{"compound": "Hf3 In1 Ti1", "space_group": "No. 44", "system": "uniaxial [100] strain of +3%", "method": "N12", "volume per atom [Å³ per atom]": 20.6}
{"compound": "Al1 N1", "space_group": "No. 225", "method": "PET-OMAD-S (machine-learned potential)", "volume per atom [Å³ per atom]": 8.3, "measured": "Al1 N1 (P63mc): volume = 10.43 Å³/atom (diffraction)"}
{"compound": "B4 In1 N3 P2", "space_group": "No. 8", "method": "DFT-r2SCAN", "volume per atom [Å³ per atom]": 10.4}
{"compound": "Ag3 As1 O4", "space_group": "No. 218", "method": "mBEEF", "volume per atom [Å³ per atom]": 15.2, "measured": "volume = 14.31 Å³/atom (diffraction)"}
{"compound": "Cu2Ga2Al", "space_group": "P-3m1", "method": "DFT-PBEsol", "volume per atom [Å³ per atom]": 14.7}
{"compound": "Na2 Pd3 Se4", "space_group": "No. 69", "method": "vdW-DF3-opt2", "volume per atom [Å³ per atom]": 22.3}
{"compound": "Co2 N1", "space_group": "No. 58", "system": "(001) biaxial strain, ε = +2.4%", "method": "r2SCAN+rVV10", "volume per atom [Å³ per atom]": 9.0, "measured": "unstrained Co2 N1 (Pnnm): volume = 9.52 Å³/atom (diffraction)"}
{"compound": "PdAuCuIn", "space_group": "Pmmm", "method": "TPSS", "volume per atom [Å³ per atom]": 16.0}
{"compound": "zinc-blende GaAs", "space_group": "F-43m", "system": "+2.4% uniaxial strain along [111]", "method": "MS2", "volume per atom [Å³ per atom]": 23.3, "measured": "unstrained GaAs (F-43m): volume = 22.59 Å³/atom (diffraction)"}
{"compound": "hexagonal Pd2Ge", "space_group": "P-62m", "system": "+2% biaxial strain in the (0001) plane", "method": "r2SCAN+SOC", "volume per atom [Å³ per atom]": 15.1}
{"compound": "Cs2MoF5", "space_group": "P4/mmm", "system": "+0.75% biaxial strain in the (001) plane", "method": "DFT-HSE06", "remark": "not the ground state", "volume per atom [Å³ per atom]": 24.1}
{"compound": "B1 Cd2", "space_group": "No. 164", "method": "DFT-HSE06", "volume per atom [Å³ per atom]": 16.3}